{"compound": "Si₃Ge₂Sn", "space_group": "Imm2, #44", "system": "+1% biaxial strain in the (001) plane, other dimensions held", "method": "GGA-PBE", "calculated Eg [eV]": 0.17}
{"compound": "In₃Cu₅O₄", "space_group": "Cm, #8", "system": "at 5 GPa", "method": "r2SCAN meta-GGA", "longest Cu bond length in the first coordination shell [Å]": 1.870, "volumetric strain [%]": -5.784}
{"compound": "AuAlSe₂", "space_group": "P3̄m1, #164", "method": "MACE-MPA-0 (machine-learned potential)", "remark": "without LO-TO splitting", "ω_max(Γ) [1/cm]": 265}
{"compound": "Y2ScInN4", "space_group": "R-3m", "system": "+3% biaxial strain in the (10-10) plane, other dimensions held", "method": "PET-MAD-S 1.6+D3(BJ) (machine-learned potential)", "E(ε) − E(0) [meV/atom]": 29.55, "average in-plane normal stress (+ tensile, − compressive) [GPa]": 11.18}
{"compound": "VSi₃", "space_group": "Pm3̄n, #223", "system": "on the lattice of VGe3", "method": "GGA-PBE", "net magnetic moment μ [μB per atom]": 0.35}
{"compound": "potassium strontium vanadate", "space_group": "Pnma, #62", "system": "+3% biaxial strain in the (100) plane", "expt.": "unstrained KSrVO4 (Pnma): volume 15.30 Å³/atom (diffraction)", "method": "PET-OMAD-S (machine-learned potential)", "atomic volume [Å³ per atom]": 15.8}
{"compound": "Li2PtIn", "space_group": "F-43m", "method": "GGA-PBE", "elastic modulus C44 [GPa]": 42.97, "Poisson's ratio (Voigt–Reuss–Hill average)": 0.367}
{"compound": "AgCu₂AuSn₂", "space_group": "I4mm, #107", "system": "at 4.5 GPa", "method": "DFT-LDA", "mean density of states in a window of roughly ±0.2 eV centred on EF [states/eV per atom]": 0.300}